DFT results

In experiments on Cd0.5Zn0.5S0.5Se0.5 (wurtzite, P63mc), the band gap is 2.45 eV (film, 300 K, optical transmission). CdZnSSe (P3m1) was studied in HSE06@PBE, where its calculated band gap Eg equals 2.19 eV.